* luzonite-type Ga3InN4: HSE06@PBE calculated VBM–CBM gap 2.1 eV; vs lab value: In0.25Ga0.75N (alloy, wurtzite, P63mc): band gap = 2.71 eV (film, spectroscopic ellipsometry)